DFT results

[r²SCAN] Na4IrPt6Ga6 in Im-3m, (211) surface, another cut: surface formation energy = 0.93 J/m2
[HSE] rhombohedral zinc hafnium oxide ZnHfO₃ in R3c, no. 161: computed band-gap energy = 5.34 eV
[r²SCAN] Ca3Ga2Sn3O12 in I41/acd, elements: metals: minimum site-exchange energy of two unlike atoms = -0.19 eV
[HSE06+D3] tetragonal cadmium indium tin arsenide CdIn₂SnAs₄ in I-42m, no. 121: E_form = -0.21 eV/atom
[r²SCAN] TiO₂-II in Pbcn, no. 60: equilibrium crystal shape (ECS) elongation = 1.07, Wulff shape flatness = 1.09, percentage of total facet area from the dominant form in the equilibrium morphology = 54 %, Wulff-shape surface energy Σγ_hkl A_hkl/ΣA_hkl = 1.09 J/m2, energy of formation of a 5 nm nanocrystal = -3.230 eV/atom, sphericity of the equilibrium crystal shape = 0.94 [expt.: TiO2 (rutile, P42/mnm): mean surface energy 2.2 J/m² (anhydrous surface)]
[r²SCAN] hexagonal calcium telluride CaTe in P6₃/mmc, no. 194: theoretical density = 4.24 g/cm³, decomposition energy (negative if stable) = 40 meV atom⁻¹, cohesive energy = 4.06 eV/atom [expt.: CaTe (B1, Fm-3m): density 4.33 g/cm³; CaTe (Fm-3m): cohesive energy 3.43 eV per atom (heats of formation)]
[r2SCAN+rVV10] Na2Si7As6 in C2/m: Wulff-shape surface energy Σγ_hkl A_hkl/ΣA_hkl = 0.47 J/m2, percentage of total facet area from the dominant form in the equilibrium morphology = 47 %, Wulff shape flatness = 1.42, equilibrium crystal shape (ECS) elongation = 2.23, sphericity of the equilibrium crystal shape = 0.76, energy of formation of a 5 nm nanocrystal = -0.120 eV/atom
[r2SCAN+rVV10] hexagonal lithium tin nitride LiSnN in P6₃mc, no. 186: theoretical density = 5.17 g/cm³, decomposition energy (negative if stable) = 60 meV atom⁻¹, cohesive energy = 3.60 eV/atom
[r²SCAN] monoclinic Na₂MgSnSi₄O₁₂(100) surface in C2, no. 5: surface formation energy = 1.40 J/m2
[r²SCAN] orthorhombic scandium hafnium cobalt silicide ScHfCo₂Si₂ in Pmn2₁, no. 31: average energy of a set of vacancies = 2.54 eV
[r²SCAN] cubic nickel gallium germanide NiGaGe in F-43m, no. 216, interstitial H: binding energy Eb of one inserted H atom = -0.92 eV, volume occupied by a single inserted H atom = 4.4 Å3, change in total magnetic moment of the cell on adding one H atom = 0.00 μ_B
[HSE] eulytine (Bi₄Si₃O₁₂): computed lowest direct bandgap = 5.46 eV, computed band gap including spin-orbit coupling = 4.82 eV, theoretical density = 6.65 g/cm³, decomposition energy (negative if stable) = -32 meV atom⁻¹ [expt.: optical gap 4.35 eV (single crystal, transmission cut-off wavelength), density 6.6 g/cm³ (eulytite)]
[r²SCAN] RbCrO2 in R-3m, (0001) surface (remark: on (0001), nearest to O and Rb): adsorption energy ΔE_ads of H₂ dissociated into neighboring fragments, calculated with r2SCAN = -1.34 eV
[r²SCAN] cubic Pb₃Sb₃O₁₁ in Pn-3, no. 201: computed band-gap energy = 0.41 eV
[r²SCAN] triclinic thallium indium tin oxide Tl₃InSn₃O₁₂ in P-1, no. 2: computed band-gap energy = 0.69 eV
[r²SCAN] trigonal intermetallic NiCuAl₃ in P3m1, no. 156: G = 95 GPa, Young modulus = 229 GPa
[r2SCAN+rVV10] hexagonal yttrium aluminum nitride Y₄AlN₃ in P6₃/mmc, no. 194: theoretical density = 5.08 g/cm³, decomposition energy (negative if stable) = 88 meV atom⁻¹, cohesive energy = 6.01 eV/atom, DOS at EF = 0.25 per eV per atom
[r²SCAN] rhombohedral lead niobium oxide Pb₃Nb₄O₁₃ in R3m, no. 160: atomic volume = 15.0 Å3/atom
[r²SCAN] orthorhombic intermetallic TaPt₂(131) surface in Cmcm, no. 63: surface formation energy = 2.36 J/m2
[r²SCAN] YHfN2 in P63/mmc: atomic volume = 12.9 Å3/atom
[r²SCAN] HfNi3 in I4/mmm: E_form = -0.46 eV/atom [expt.: HfNi3 (P63/mmc): formation enthalpy -200 kJ/mol]
[r2SCAN+D4] monoclinic Li₂BiAsS₄(010) surface in P2₁, no. 4: surface formation energy = 0.34 J/m2
[band alignment in G0W0 (on r2SCAN's bands)] trigonal In₃O₄F(0001) surface in P-3, no. 147: G0W0 ionization potential = 9.72 eV, depth of the G0W0 conduction band minimum below the vacuum level at the most stable surface = 6.64 eV
[HSE] tetragonal thallium aluminum sulfide TlAlS₂ in I-42d, no. 122: computed lowest direct bandgap = 3.26 eV, computed band gap including spin-orbit coupling = 2.66 eV
[B3LYP] tetragonal Li₇Ge₂B₃O₁₂ in P-4, no. 81: net magnetization = 0.00 Bohr magnetons per atom
[r²SCAN] monoclinic lithium copper platinum oxide LiCu₅Pt₆O₁₂ in P2/m, no. 10: G = 46 GPa, Young modulus = 126 GPa
[HSE06, as a correction to r2SCAN+rVV10] rhombohedral CaCdIn(OH)S₃(0001) surface in R-3m, no. 166: HSE06 ionisation potential (IP) for the lowest-energy facet = 7.39 eV, HSE06 electron affinity = 5.32 eV
[r²SCAN] monoclinic Dy₁₀TiSi₉O₃₄(010) surface in Cm, no. 8: surface formation energy = 1.41 J/m2
[HSE] monoclinic BaSr₃In₂O₆Cl₂ in Pm, no. 6: computed band-gap energy = 3.08 eV
[r²SCAN] tetragonal intermetallic OsRh₂Pt in I4/mmm, no. 139: atomic volume = 14.1 Å3/atom
[r²SCAN] rhombohedral intermetallic Ni₃Ga₄(11-20) surface in R-3m, no. 166, nonmagnetic calculation: work function = 4.76 eV
[r²SCAN] orthorhombic zirconium niobium carbide Zr₂NbC₃ in Fddd, no. 70: E_form = -0.90 eV/atom